## SnSi4C5 in R3m
PET-OMat-S (machine-learned potential) results
formation energy per atom: 0.06 eV per atom

## AsNPbV in P3m1, trigonal
PET-OMat-S (machine-learned potential) results
lowest optical-branch frequency at the BZ center (negative for an imaginary mode): 22.73 cm-1

## Al₂BaIn₂ in Imm2, orthorhombic
SevenNet-l3i5 (machine-learned potential) results
formation energy per atom: -0.31 eV per atom

## Li3CuB4C4 in P2/m, +3% uniaxial strain along [001]
GGA-PBE results
longest B bond length in the first coordination shell: 1.602 Å
average lateral strain: -0.578 %

## Ga5AlP6 in Pm
GFN1-xTB (tight binding) results
average volume per atom: 22.3 Å³ per atom

## PtRu₃ in Pm-3m, cubic
r²SCAN+rVV10 results
average volume per atom: 13.8 Å³ per atom

## MnNi₉Pt₂ in P4/mmm, tetragonal
r²SCAN results
remark: doubtful: it includes the strain energy of another functional's geometry
formation energy per atom: -0.12 eV per atom

## ZrO2 in Pca21, +2.25% uniaxial strain along [001], other dimensions held
rigid-ion Morse (force field) results
strain energy: 8.696 meV per atom
uniaxial stress (tension positive): 10.72 GPa

## H₆K₂Pt in Fm-3m, cubic, -1.2% equibiaxial strain in (110)
PET-OMat-S (machine-learned potential) results
average volume per atom: 15.1 Å³ per atom

## Rh2O3(II)-type Ga₂O₃
GGA-PBEsol results
average electron effective mass: 0.21 m_0
lab value: Ga2O3 (β, C2/m): electron mass 0.284 m_e (single crystal, 300 K, isotropic, no detectable anisotropy, n-type, optical Hall effect)

## F₆SnZr, freestanding sheet
GGA-PBEsol results
EA: 2.03 eV

## MgSiN2 in R3m, -1.5% biaxial strain in the (0001) plane
rSCAN results
remark: doubtful
directionally averaged hole effective mass (harmonic mean): 0.949 m_0

## GaSb in I-4m2, tetragonal
PET-OMat-S (machine-learned potential) results
average volume per atom: 24.2 Å³ per atom

## MoNb in Cmmm, orthorhombic
GGA-PBEsol results
average volume per atom: 16.4 Å³ per atom

## 1T-Se₂Sn
GW (G0W0@PBE) results
remark: doubtful: the step to a band edge, which was taken from another method's bands, may not hold here
calculated E_gap: 0.68 eV
lab value: band gap 1.21 eV (1T layered hexagonal (trigonal), 77.6 K, scanning tunneling spectroscopy)

## HfPt₂Si in P2₁/m, monoclinic
GGA-PBEsol results
formation energy per atom: -0.87 eV per atom

## La₂PdZn in P4/mmm, tetragonal
GGA-PBE results
average volume per atom: 25.8 Å³ per atom

## InSn in Pm-3m, cubic
MACE-MPA-0 (machine-learned potential) results
formation energy per atom: 0.04 eV per atom

## ordered Zr₀.₅Ti₀.₅SnS₄ in C2/m, monoclinic, -2.4% equibiaxial strain in (001)
MS2 results
calculated lowest direct bandgap: 0.569 eV

## Ni₂PdPtSi₄ in Pm, monoclinic
r²SCAN results
remark: doubtful: it includes the strain energy of another functional's geometry
formation energy per atom: -0.53 eV per atom

## cubic BaTiO3 in Pm-3m, +0.75% biaxial strain in the (110) plane
GW (G0W0@LDA) results
calculated lowest direct bandgap: 3.188 eV
lab value: unstrained BaTiO3 (Pm-3m): band gap 3.41 eV (thermal gap from high-temperature equilibrium conductivity (above 600 C), conductivity minimum vs PO2)

## ordered MgS₀.₅Se₀.₂₅Te₀.₂₅ in P3m1, trigonal
GGA-PBEsol results
average volume per atom: 25.9 Å³ per atom

## CaFeSi2O6 in C2/c, -1.5% uniaxial strain along [001]
r²SCAN results
magnetization M: 0.40 μ_B/atom

## Ba₂LaO₆Sb in R-3, rhombohedral
r²SCAN results
average volume per atom: 16.2 Å³ per atom